DFT results

crystal  space group  system  functional  remark  result  experiment
Pb2HgO2I2  C2/m  -  r²SCAN+rVV10  doubtful  harmonic average of the effective mass of holes over crystal directions 0.864 m_0  -
SrCaI4  Cmmm  -  ωB97X  -  computed Eg^dir 8.944 eV  -
Cd1 Hg2 Te5 Zn2  R3m, no. 160  -  PET-MAD-S 1.6 (machine-learned potential)  -  enthalpy of formation -0.4 eV per atom  -
In3GaN2Sb2  C2/m  -  PET-OMat-S (machine-learned potential)  -  enthalpy of formation 0.4 eV per atom  -
hcp Au  -  uniaxially strained by -0.5% along [11-20]  PBEsol  -  mean atomic volume 17 Å³/atom  unstrained Au (P63/mmc): volume = 17.77 Å³/atom (diffraction)
Cl1 Cs3 O4 Te1  P-43m, no. 215  -  r²SCAN  without LO-TO splitting  ω_max(Γ) 774 cm^-1  -
Al1 Cl3  R-3, no. 148  1.5 GPa  DD-RSH-CAM  -  computed Eg^dir 8.848 eV  -
Al2 Li3 Mg1 Zn6  R3m, no. 160  -  r²SCAN  -  crystal density 4.261 g/cm3; avg. NN distance rNN 2.706 angstrom; unit-cell edge length a 5.128 angstrom; cell length c 25.23 angstrom; mean interatomic distance between magnesium and its 16 nearest neighbouring atoms 3.052 angstrom; mean interatomic distance between lithium and its 16 nearest neighbouring atoms 3.042 angstrom  -
Sc1 Y1 Zn2  P4/mmm, no. 123  -  r²SCAN  -  density of states within about 0.2 eV of the Fermi energy 0.782 states/eV per atom; mean carrier speed at the Fermi energy 3.124 10⁵ m/s; Drude ħω_p (rms average over x, y and z) 3.864 eV; intraband plasma frequency ωp (E ∥ ab) 4.339 eV; ħω_p,c 2.672 eV; orientation-averaged ρλ product 13.79 10⁻¹⁶ Ω m²  -
Sr2MgZn  P4/mmm  +3.38% shear strain between [100] and [001]  r²SCAN  -  computed band gap 0.0 eV  -
scheelite-type BaMoO4  I41/a  +0.8% uniaxial strain along [100]  PBEsol  -  lowest zone-centre optic mode frequency (negative when imaginary) 75.19 cm^-1; one-third of the trace of the high-frequency dielectric tensor 3.664; n∞ (orientational average) 1.914  -
Cl5 Fr2 Nb1 Se1  I4mm, no. 107  uniaxially strained by +1.5% along [001]  PBEsol  -  mean atomic volume 32 Å³/atom  -
Ag1 Te1 Tl1  Pnma, no. 62  -  HSE06  -  computed Eg^dir 1.207 eV  -
NaCl-type CdS  -  -  PBEsol+D3  -  mean atomic volume 19 Å³/atom  CdS (F-43m): volume = 24.81 Å³/atom (diffraction)
Ge2 Pb1 S1 Te2  Cm, no. 8  -  MACE-MPA-0 (machine-learned potential)  -  mean atomic volume 29 Å³/atom  -
Ba1 Ca4 Sb4 Sr3  Amm2, no. 38  -  r²SCAN  -  enthalpy of formation -1.1 eV per atom  -